First-principles data

| crystal | symmetry | method | volume [Å³ per atom] | lab value |
|---|---|---|---|---|
| Be2CuPt | P4/mmm, no. 123 | r2SCAN meta-GGA | 11 | - |
| Pd2Cd2Al | I4/mmm | r2SCAN meta-GGA | 17 | - |
| Ga2SiZr | Cmcm, no. 63 | r2SCAN meta-GGA | 18 | - |
| KTi3TaSi6As2 | Amm2 | r2SCAN meta-GGA | 17 | - |
| HfO12Sr4V3 | Pnnm, no. 58 | r²SCAN+U | 12 | - |
| strontium tellurite | P2_1/c, no. 14 | r2SCAN meta-GGA | 17 | SrTeO3 (C2): volume 17.89 Å³/atom (295 K, diffraction) |
| Ba2HgO3 | Immm, no. 71 | r2SCAN meta-GGA | 19 | - |
| Ga4O9Sc2 | P-3c1, no. 165 | r2SCAN meta-GGA | 11 | - |
| Cr4Fe2O15 | C2, no. 5 | r²SCAN+U+rVV10 | 15 | - |
| half-Heusler LiMgSb | - | r2SCAN meta-GGA | 24 | - |
| SrZnSbF | P4/nmm | r2SCAN meta-GGA | 22 | - |
| Ga2Pt4Rh | Ibam, no. 72 | r2SCAN meta-GGA | 15 | - |
| CaO2Sr | P4/mmm, no. 123 | r2SCAN meta-GGA | 16 | - |
| Al2OZr3 | P4_132, no. 213 | r2SCAN meta-GGA | 17 | - |
| Na2Li4LaSb2As | R3m | r²SCAN+rVV10 | 21 | - |
| SiWZr | Pnma, no. 62 | r2SCAN meta-GGA | 17 | - |